When dilithium selenide (Li2Se) (Fm-3m) (external pressure of 4 GPa) is calculated with GGA-PBE, the volume is 16.4 Å³/atom. When Li2Se (Fm-3m) at ambient pressure is measured, the volume is 18.05 Å³/atom (diffraction).

We ran PW91 on In2AlN3 (Cmc21) (-1.6% biaxial strain in the (100) plane) and found that its volume is 13.7 Å³/atom.

We ran rigid-ion Morse (force field) on ordered Ba0.5Sr0.5ZrO3 (Pmm2) (-2.4% [001] uniaxial strain) and found that its volume is 14.3 Å³/atom.

We ran PET-OMAD-S (machine-learned potential) on ordered Ba0.5Sr0.5HfO3 (P4/mmm) (-1.2% [001] uniaxial strain) and found that its volume is 13.9 Å³/atom.